Rb<sub>3</sub>Tl<sub>3</sub>ZnF<sub>8</sub> (space group R-3m) / r2SCAN / V/N 21.6 Å³ per atom
NaBaPO<sub>4</sub> (space group P3m1) / r2SCAN / V/N 14.1 Å³ per atom
La3Al4 (space group Immm) / r2SCAN / V/N 28.2 Å³ per atom
Fe<sub>2</sub>Co<sub>5</sub>Ir (space group I4/mmm) / r2SCAN / V/N 11.7 Å³ per atom
Mg<sub>3</sub>Cu<sub>2</sub>Ga<sub>9</sub> (space group Immm) / r2SCAN / V/N 16.8 Å³ per atom
L21 Ru<sub>2</sub>CrSi / r2SCAN / V/N 12.7 Å³ per atom
BiTeAt (space group P3m1) / r2SCAN+rVV10 / V/N 39.4 Å³ per atom
GdCl<sub>2</sub>F (space group C2/c) / r2SCAN / V/N 21.3 Å³ per atom
Nb4CS5 (space group C2/m) / r2SCAN / V/N 17.4 Å³ per atom
C<sub>6</sub>H<sub>4</sub>Ag<sub>2</sub>N<sub>2</sub>O<sub>5</sub> (space group P2<sub>1</sub>/c) / r2SCAN+rVV10 / V/N 10.1 Å³ per atom; vs measured: volume = 10.87 Å³/atom (293 K, diffraction)
NiRhIr (space group C2/m) / r2SCAN / V/N 13.0 Å³ per atom
YMg<sub>2</sub>Ga<sub>4</sub> (space group C2/c) / r2SCAN / V/N 20.0 Å³ per atom
CaFeTa<sub>2</sub>N<sub>4</sub> (space group Cmcm) / r2SCAN / V/N 11.2 Å³ per atom
Ca<sub>2</sub>Pd<sub>4</sub>GaSn<sub>3</sub> (space group P-4m2) / r2SCAN / V/N 21.4 Å³ per atom
FeSbSe (space group Pmn21) / r2SCAN / V/N 18.9 Å³ per atom
Pd8Al2Ge (space group C2/m) / r2SCAN / V/N 14.9 Å³ per atom